We ran HSEsol on a (001) slab of clinopyroxene magnesium metagermanate (slab thickness = 10.3 Å) and found that its computed smallest direct gap is 3.774 eV. Experiment gives bulk MgGeO3 (Pbca) an optical gap of 5.68 eV (polycrystal, 295 K, diffuse reflectance).

We ran LDA on tetragonal NiLaBN (space group No. 129) and found that its lattice constant a is 3.700 Å and its lattice constant c is 7.231 Å. In experiments on NiLaBN (P4/nmm), a = 3.72, c = 7.59 Å.

We ran HSE06@PBE on tetragonal ordered Hf0.5Zr0.5O2 (space group No. 88) and found that its computed band gap is 6.28 eV.

When a substitutional Rb impurity at the K site (6-fold site) in monoclinic GaK3O3 (space group No. 12) (1 of 12 replaced) is calculated with r²SCAN0, the computed widest gap near the Fermi level is 5.400 eV and the computed gap between filled and empty levels is 5.400 eV.

We ran HSE06 on a (0001) slab of hexagonal lanthanum(III) chloride (slab thickness = 4.4 Å) and found that its computed band gap is 6.47 eV. In experiments on bulk LaCl3 (P63/m), the band gap is 7.0 eV.

We ran PBE on a neutral In monovacancy (next to 4 As) in monoclinic Ga4In3As3Sb4 (space group No. 8) (42-atom simulation cell) and found that its mean outward shift of the defect site's first shell of neighbours is -0.298 Å and its largest shift of a host atom is 0.414 Å.

We ran PET-OMat-S (machine-learned potential) on trigonal copper indium sulfide (space group No. 156) and found that its volume is 21.8 Å³/atom. When CuInS2 (I-42d) is measured, the volume is 21.20 Å³/atom (diffraction).

We ran LDA on triclinic Al9Ga3O16N2 (space group No. 1) (distant pair) and found that its computed widest gap near the Fermi level is 2.245 eV and its computed gap between filled and empty levels is 0.683 eV.

When a (010) slab of monoclinic zirconium oxide (space group No. 14) (slab thickness = 5.2 Å) is calculated with PBE, the computed band gap is 2.16 eV. Experiment gives bulk ZrO2 (P21/c) a band gap of 5.3 eV.

When a (100) slab of orthorhombic SnPb2Se3 (space group No. 71) (slab thickness = 4.3 Å) is calculated with PET-MAD-S 1.6 (machine-learned potential), the surface energy is 0.20 J/m2.

We ran PBEsol on a (010) slab of orthorhombic GeZrO4 (space group No. 65) (slab thickness = 13.4 Å) and found that its ionization potential is 7.39 eV.

We ran PBE on eta-Hf3N2 (space group No. 166) and found that its density of states within about 0.2 eV of the Fermi level is 0.310 states/eV per atom.

When monoclinic Cd10SeSTe8 (space group No. 6) is calculated with PBE, the hole mass (harmonic mean over directions) is 0.141 m_e.

We ran MACE-MPA-0 (machine-learned potential) on a substitutional As impurity at the Si site in orthorhombic WNbCSi (space group No. 25) (1 of 8 replaced) and found that its substitution energy is -0.23 eV.

We ran PBEsol+U on rhombohedral MgGeSn2O6 (space group No. 146) and found that its volume is 12.3 Å³/atom.

We ran PBEsol on the (111) surface of vacancy-ordered double perovskite Rb2PdCl6 (space group Fm-3m) (17.1 Å film) and found that its electron affinity is 5.39 eV.

When a substitutional O impurity at the N site (site 3 of 6) in orthorhombic Al2YSc3N6 (space group No. 25) (x_O = 8.33%) is calculated with LDA, the computed widest gap near the Fermi level is 0.533 eV and the computed gap between filled and empty levels is 0.000 eV.

We ran PBEsol on a neutral As monovacancy (site 3 of 3) in monoclinic ordered InAs0.6Sb0.4 (space group No. 8) (30-atom host supercell, chemical potentials taken from the elemental phases) and found that its formation energy is 1.97 eV.

When a (001) slab of orthorhombic Ni2CoSi6 (space group No. 71) (slab thickness = 22.9 Å) is calculated with r2SCAN (remark: doubtful: it includes the strain energy of another functional's geometry), the surface energy is 1.54 J/m2.

When trigonal Zn3SSeTe (space group No. 156) is calculated with Stillinger-Weber (force field), the lowest optical phonon at the zone centre (negative if imaginary) is 65.09 cm⁻¹.

When InGa3O6 (space group R3) is calculated with PBEsol, the density is 6.706 g/cm³, the mean distance to the nearest neighbour is 1.955 Å, the lattice constant a is 5.130 Å, the lattice constant c is 13.69 Å and the mean distance from Ga to its 6 nearest neighbours is 2.014 Å.

When a sheet of BiSbSeTe2 is calculated with PBE0@PBE, the ionization potential is 5.63 eV.

We ran PET-OMAD-S (machine-learned potential) on monoclinic Cd7ZnS4Se3Te (space group No. 6) and found that its formation energy is -0.58 eV/atom.

We ran PBE0@PBE on a (10-10) film of CdSe (about 15 Å thick) and found that its electron affinity is 4.13 eV.